Al₂SeO₆ (space group #58) / DFT-r2SCAN / G-modulus: 119 GPa / Young's modulus: 291 GPa / Poisson's ratio σ: 0.23 / crystal density: 4.49 g cm⁻³ / hydrostatic bulk modulus: 168 GPa / universal anisotropy index A^U: 0.46
BaSiF6 (space group R-3m) / DFT-r2SCAN / G-modulus: 28.8 GPa / Young's modulus: 74.8 GPa / Poisson's ratio σ: 0.30 / crystal density: 4.44 g cm⁻³ / hydrostatic bulk modulus: 62.4 GPa / universal anisotropy index A^U: 0.85 [measured: density = 4.279 g/cm³ (288 K)]
perovskite VScO₃ / r2SCAN+U / G-modulus: 82.3 GPa / Young's modulus: 217 GPa / Poisson's ratio σ: 0.32 / crystal density: 4.62 g cm⁻³ / hydrostatic bulk modulus: 194 GPa / universal anisotropy index A^U: 0.53
Li₁₂Na₃CsGe₄O₁₆ (space group #87) / DFT-r2SCAN / G-modulus: 36.9 GPa / Young's modulus: 94.5 GPa / Poisson's ratio σ: 0.28 / crystal density: 3.44 g cm⁻³ / hydrostatic bulk modulus: 71.3 GPa / universal anisotropy index A^U: 0.18
lanthanum cobalt copper carbide LaCo₃CuC (space group #191) / DFT-r2SCAN / G-modulus: 75.8 GPa / Young's modulus: 195 GPa / Poisson's ratio σ: 0.29 / crystal density: 8.57 g cm⁻³ / hydrostatic bulk modulus: 153 GPa / universal anisotropy index A^U: 0.30
Fe₂Nd₂Si₂C (space group #12) / DFT-r2SCAN / G-modulus: 63.8 GPa / Young's modulus: 155 GPa / Poisson's ratio σ: 0.22 / crystal density: 6.47 g cm⁻³ / hydrostatic bulk modulus: 88.6 GPa / universal anisotropy index A^U: 1.0
La₃YPt₈ intermetallic (space group #160) / DFT-r2SCAN / G-modulus: 68.7 GPa / Young's modulus: 181 GPa / Poisson's ratio σ: 0.31 / crystal density: 14.6 g cm⁻³ / hydrostatic bulk modulus: 162 GPa / universal anisotropy index A^U: 0.21
lead lanthanum oxide Pb₄La₂O₇ (space group #2) / r2SCAN+rVV10 / G-modulus: 17.2 GPa / Young's modulus: 44.0 GPa / Poisson's ratio σ: 0.28 / crystal density: 8.01 g cm⁻³ / hydrostatic bulk modulus: 30.3 GPa / universal anisotropy index A^U: 3.5
Zr₂As₂SeS (space group #44) / DFT-r2SCAN / G-modulus: 67.8 GPa / Young's modulus: 167 GPa / Poisson's ratio σ: 0.23 / crystal density: 6.13 g cm⁻³ / hydrostatic bulk modulus: 101 GPa / universal anisotropy index A^U: 0.39
scandium platinum antimonide Sc₂Pt₉Sb (space group #123) / DFT-r2SCAN / G-modulus: 75.7 GPa / Young's modulus: 203 GPa / Poisson's ratio σ: 0.34 / crystal density: 17 g cm⁻³ / hydrostatic bulk modulus: 215 GPa / universal anisotropy index A^U: 0.21
Zr₂RuGa₈ intermetallic (space group #123) / DFT-r2SCAN / G-modulus: 47.5 GPa / Young's modulus: 125 GPa / Poisson's ratio σ: 0.32 / crystal density: 7.50 g cm⁻³ / hydrostatic bulk modulus: 112 GPa / universal anisotropy index A^U: 0.18
calcium cobalt palladium germanide CaCoPdGe₂ (space group #119) / DFT-r2SCAN / G-modulus: 48.7 GPa / Young's modulus: 124 GPa / Poisson's ratio σ: 0.28 / crystal density: 6.59 g cm⁻³ / hydrostatic bulk modulus: 92.7 GPa / universal anisotropy index A^U: 0.10
NiAsTe₄ (space group #10) / r2SCAN+rVV10 / G-modulus: 12.9 GPa / Young's modulus: 34.8 GPa / Poisson's ratio σ: 0.35 / crystal density: 6.85 g cm⁻³ / hydrostatic bulk modulus: 33.8 GPa / universal anisotropy index A^U: 0.84
scheelite-type ZnSrF₄ / DFT-r2SCAN / G-modulus: 20.0 GPa / Young's modulus: 54.4 GPa / Poisson's ratio σ: 0.36 / crystal density: 4.41 g cm⁻³ / hydrostatic bulk modulus: 65.7 GPa / universal anisotropy index A^U: 1.6
Sc₃Mg₂Zr₂ intermetallic (space group #65) / DFT-r2SCAN / G-modulus: 31.0 GPa / Young's modulus: 79.0 GPa / Poisson's ratio σ: 0.27 / crystal density: 3.65 g cm⁻³ / hydrostatic bulk modulus: 58.1 GPa / universal anisotropy index A^U: 3.7
Y₆GeS₅ (space group #12) / DFT-r2SCAN / G-modulus: 56.1 GPa / Young's modulus: 140 GPa / Poisson's ratio σ: 0.24 / crystal density: 4.84 g cm⁻³ / hydrostatic bulk modulus: 91.2 GPa / universal anisotropy index A^U: 1.0
manganese disulphide (MnS₂) (space group #164) / r2SCAN+rVV10 / G-modulus: 25.0 GPa / Young's modulus: 61.2 GPa / Poisson's ratio σ: 0.23 / crystal density: 3.62 g cm⁻³ / hydrostatic bulk modulus: 27.6 GPa / universal anisotropy index A^U: 5.9 [measured: MnS2 (hauerite, Pa-3): density = 3.46 g/cm³ (from specific gravity), bulk modulus = 76 GPa (static compression)]
Sc₂TaIr₉ intermetallic (space group #123) / DFT-r2SCAN / G-modulus: 153 GPa / Young's modulus: 391 GPa / Poisson's ratio σ: 0.27 / crystal density: 18.5 g cm⁻³ / hydrostatic bulk modulus: 288 GPa / universal anisotropy index A^U: 0.71
C₁₂H₁₃N₃O₄ (space group #9) / r2SCAN+rVV10 / G-modulus: 5.2 GPa / Young's modulus: 14.0 GPa / Poisson's ratio σ: 0.35 / crystal density: 1.48 g cm⁻³ / hydrostatic bulk modulus: 13.2 GPa / universal anisotropy index A^U: 6.0
Mg3IrPt2 (space group P4/mmm) / DFT-r2SCAN / G-modulus: 37.4 GPa / Young's modulus: 103 GPa / Poisson's ratio σ: 0.38 / crystal density: 12 g cm⁻³ / hydrostatic bulk modulus: 143 GPa / universal anisotropy index A^U: 27
Th3P4-type trizirconium tetranitride / DFT-r2SCAN / G-modulus: 110 GPa / Young's modulus: 277 GPa / Poisson's ratio σ: 0.26 / crystal density: 7.03 g cm⁻³ / hydrostatic bulk modulus: 194 GPa / universal anisotropy index A^U: 0.07 [measured: density = 7.15 g/cm³ (cubic (c-Zr3N4)), bulk modulus = 219 GPa (cubic (c-Zr3N4)); Zr3N4 (Pnma): Young's modulus = 171.5 GPa (film, mean of five paired hardness and modulus readings)]
Ge₂Sb₂Se₅ (space group #164) / r2SCAN+rVV10 / G-modulus: 27.6 GPa / Young's modulus: 67.8 GPa / Poisson's ratio σ: 0.23 / crystal density: 5.81 g cm⁻³ / hydrostatic bulk modulus: 39.1 GPa / universal anisotropy index A^U: 1.1
strontium calcium gold arsenide SrCaAuAs (space group #216) / r2SCAN+rVV10 / G-modulus: 29.2 GPa / Young's modulus: 74.0 GPa / Poisson's ratio σ: 0.27 / crystal density: 6.60 g cm⁻³ / hydrostatic bulk modulus: 53.2 GPa / universal anisotropy index A^U: 0.92
europium magnesium hydride EuMgH₄ (space group #36) / DFT-r2SCAN / G-modulus: 29.5 GPa / Young's modulus: 72.1 GPa / Poisson's ratio σ: 0.22 / crystal density: 4.27 g cm⁻³ / hydrostatic bulk modulus: 41.4 GPa / universal anisotropy index A^U: 1.1